Calculated properties

Q: What does r2SCAN meta-GGA give for Sr₂Ca₃Ge₃ [No. 69]?
A: The volume is 29.6 Å³ per atom.

Task: estimate the r2SCAN+rVV10 result for K₂ZrS₂F₂ [No. 12].
Answer: volume 21.1 Å³ per atom

Q: What does DFT (PBEsol) give for Cs7AuC58 [P2/m]?
A: The volume is 14.1 Å³ per atom.

Task: estimate the r2SCAN+rVV10 result for Mg₅GeSb₂ [No. 166].
Answer: volume 24.2 Å³ per atom

Task: estimate the r2SCAN+rVV10 result for CuVO₂F₂ [No. 63].
Answer: volume 10.6 Å³ per atom

Q: What does HSE06+D3 give for LuTeCl [Pmmn]?
A: The volume is 30.1 Å³ per atom.

Task: estimate the vdW-DF3-opt2 result for bismuth tellurium iodide (BiTeI) [No. 156].
Answer: volume 37.9 Å³ per atom

Q: What does r2SCAN+rVV10 give for KAgPo [P4/nmm]?
A: The volume is 31.8 Å³ per atom.

Q: What does r2SCAN+rVV10 give for ZnHfS3 [Cmc21]?
A: The volume is 21.4 Å³ per atom.

Task: estimate the r2SCAN+rVV10 result for Sr4SbAsO [I4mm].
Answer: volume 28.9 Å³ per atom

In experiments on SnWO4 (Pnna), the volume is 13.65 Å³/atom (diffraction).
Q: What does HSE06 hybrid DFT give for tin(II) tungstate (SnWO₄) [No. 15]?
A: The volume is 15.5 Å³ per atom.

Measurements on K2PtBr6 (Fm-3m) find a volume of 30.80 Å³/atom (diffraction).
Q: What does r2SCAN meta-GGA give for antifluorite dipotassium hexabromoplatinate?
A: The volume is 31.1 Å³ per atom.

Task: estimate the r2SCAN meta-GGA result for W₂TcAlSi₅ [No. 107].
Answer: volume 13.4 Å³ per atom

Experimentally, NaHg (Cmcm) has a volume of 25.26 Å³/atom (diffraction).
Q: What does DFT (PBEsol) give for NaHg [No. 139]?
A: The volume is 24.8 Å³ per atom.

Q: What does r2SCAN meta-GGA give for HfAu₂Zn [No. 225]?
A: The volume is 17.5 Å³ per atom.

Task: estimate the r2SCAN+rVV10 result for ZnBe₂I₄Cl₂ [No. 72].
Answer: volume 32.8 Å³ per atom

Q: What does r2SCAN+rVV10 give for CdInBr₃ [No. 62]?
A: The volume is 30.0 Å³ per atom.

Q: What does r2SCAN+rVV10 give for ordered Rb₀.₅Li₀.₅CuBr₂ [No. 23]?
A: The volume is 28.1 Å³ per atom.

Q: What does r2SCAN meta-GGA give for AgPb [No. 187]?
A: The volume is 24.4 Å³ per atom.

Q: What does r2SCAN meta-GGA give for Na2UTiO6 [P21/c]?
A: The volume is 12.2 Å³ per atom.

Q: What does rev-vdW-DF2 give for SnICl [No. 62]?
A: The volume is 31.3 Å³ per atom.

Q: What does r2SCAN+U give for chromium antimonate (CrSbO₄) [No. 109]?
A: The volume is 10.8 Å³ per atom.

Task: estimate the DFT (PBEsol) result for Co₃Cu₂Be₂Al₂ [No. 139].
Answer: volume 10.3 Å³ per atom

As measured, Li5SbO5 (C2/m) has a volume of 9.64 Å³/atom (diffraction).
Q: What does r2SCAN meta-GGA give for Li₅SbO₅ [No. 12]?
A: The volume is 9.7 Å³ per atom.